First-principles data

BaAl2HfO6 (#123), under 20 GPa pressure
functional: HSE06@PBE
calculated smallest direct gap: 4.444 eV

fluorite thorium dioxide
functional: HSE03
calculated smallest direct gap: 5.976 eV
experiment: band gap = 5.4 eV (fluorite (cubic), single crystal, spectroscopic ellipsometry)

YSc2In2N5 (Imm2), +0.8% biaxial strain in the (001) plane
functional: GGA-PBEsol
calculated smallest direct gap: 1.326 eV

In2AlP2As (#156)
functional: PBE0
calculated smallest direct gap: 2.067 eV

titanium orthosilicate (#3), -1.5% biaxial (001) strain at constant perpendicular cell length
functional: HSE
calculated smallest direct gap: 5.832 eV

LaLuAl2O6 (#155)
functional: HSE
calculated smallest direct gap: 6.654 eV

AlYO3 (#156)
functional: r²SCAN
calculated smallest direct gap: 3.524 eV

WMoSe2Te2 (#187)
functional: HSE
calculated smallest direct gap: 0.864 eV

ordered AlAs0.5Sb0.5 (#160), -1% [11-20] uniaxial strain
functional: GGA-PBEsol
calculated smallest direct gap: 0.371 eV

InGa7P8 (P3m1), +3% biaxial strain in the (0001) plane
functional: HSE06@PBE
calculated smallest direct gap: 1.330 eV

ordered Cd0.5Hg0.5S (#156)
functional: HSE06@PBE
calculated smallest direct gap: 1.135 eV

ordered AlP0.25As0.75 (#8)
functional: HSE03
calculated smallest direct gap: 2.280 eV